Within r²SCAN-L, MnNiSeS [#25] (+1% uniaxial strain along [010]) is found to have a theoretical bandgap energy of 0.00 eV.
In2GaAlN4 [#44] (-1% biaxial strain in the (001) plane) was studied in HSE06, where its theoretical bandgap energy equals 1.44 eV.
Within HSE06, Sr3Al3Si2SbO14 [#150] (-0.75% biaxial strain in the (0001) plane) is found to have a theoretical bandgap energy of 6.06 eV.
C10H12N2Se4 [#2] was studied in DD-r²SCANH, where its theoretical bandgap energy equals 4.37 eV.
Within HSE06, ZnO [P3m1] is found to have a theoretical bandgap energy of 2.42 eV. Measurements on ZnO (adamantine, P63mc) find a band gap of 3.3 eV (300 K).
Within evGW0@PBEsol, Ba3SSe2 [#164] (-1% biaxial strain in the (11-20) plane) is found to have a theoretical bandgap energy of 3.44 eV.
Within HSE06+D3(BJ), HfZr3STe7 [P3m1] (-0.8% biaxial strain in the (0001) plane) is found to have a theoretical bandgap energy of 0.00 eV.
Within HSE06, InGa3Al2N6 [#21] (-3% biaxial strain in the (001) plane) is found to have a theoretical bandgap energy of 3.13 eV.
ScCrB4 [#65] was studied in revTPSS, where its theoretical bandgap energy equals 0.00 eV.
Within HSE03, CdMg3Te4 [Pmm2] is found to have a theoretical bandgap energy of 2.53 eV. Measurements on CdMg3Te4 (alloy, F-43m) find a band gap of 2.8 eV (film).
Within AM05, HfZrMo4O16 [C2] (at 20 GPa) is found to have a theoretical bandgap energy of 2.83 eV.
Within HSE06, Ba3As2Sb [#189] (-1.2% biaxial strain in the (10-10) plane) is found to have a theoretical bandgap energy of 0.81 eV.
Within HSE06, CoRh3Sb4P4 [#1] (on the lattice of CoRh3As4P4) is found to have a theoretical bandgap energy of 0.58 eV.
Within GW (G₀W₀@HSE06), In2Ga3As5 [#44] (+2% biaxial strain in the (001) plane) is found to have a theoretical bandgap energy of 0.75 eV. As measured, Ga0.6In0.4As (alloy, F-43m) has a band gap of 0.9 eV (polycrystal, direct, n-type, extrapolated to 0 K, optical absorption).
Within LC-ωPBE, C9H7N3OSe [#2] is found to have a theoretical bandgap energy of 8.64 eV.
Within HSEsol, La2YScO6 [P-6m2] is found to have a theoretical bandgap energy of 2.95 eV.
niobium tetrafluoride [#139] was studied in rVV10, where its theoretical bandgap energy equals 0.00 eV.
LaPS [Pnma] was studied in PBEsol, where its theoretical bandgap energy equals 0.26 eV.
Ti2Sn [#194] (-3% uniaxial strain along [11-20]) was studied in r2SCAN, where its theoretical bandgap energy equals 0.00 eV.
Within HSE06, TiSn2PtS8 [Cm] (at 4 GPa) is found to have a theoretical bandgap energy of 0.00 eV.
Ta5Fe4Cu [#123] (on the lattice of Hf5Fe4Cu) was studied in HSE06, where its theoretical bandgap energy equals 0.00 eV.
Within MN15, C22H18Cl2N2Pd [P-1] (at 2 GPa) is found to have a theoretical bandgap energy of 5.53 eV.
Within r2SCAN, Pt5NiSi6 [#12] is found to have a theoretical bandgap energy of 0.00 eV.
Ba4Sr3MgGe4 [Pm] (on the lattice of Ba4Sr3MgSi4) was studied in r²SCAN0, where its theoretical bandgap energy equals 1.24 eV.
C2I4O2Pt2 [#15] (at 2 GPa) was studied in DD-r²SCANH, where its theoretical bandgap energy equals 2.69 eV.
Within HSE06, K2ScInO4 [#187] (+2% biaxial strain in the (0001) plane, other dimensions held) is found to have a theoretical bandgap energy of 3.72 eV.
LiPt2 [#227] was studied in HSE03, where its theoretical bandgap energy equals 0.00 eV.
Within HSE06, ZrS2O8 [#12] (on the lattice of PtS2O8) is found to have a theoretical bandgap energy of 5.40 eV.
Within HSE06, NiPd2CuSn4 [#12] (+2.4% uniaxial strain along [001], other dimensions held) is found to have a theoretical bandgap energy of 0.00 eV.
Ba2ZnF6 [#139] (-2% biaxial strain in the (110) plane) was studied in HLE16, where its theoretical bandgap energy equals 7.61 eV.
Rb2Pb2AsP [#160] (on the lattice of Cs2Pb2AsP) was studied in GW (G₀W₀@PBE), where its theoretical bandgap energy equals 0.51 eV.
Sn3S3Se2Te [P3m1] (-1.6% biaxial strain in the (0001) plane) was studied in HSE06+D3(BJ), where its theoretical bandgap energy equals 0.00 eV.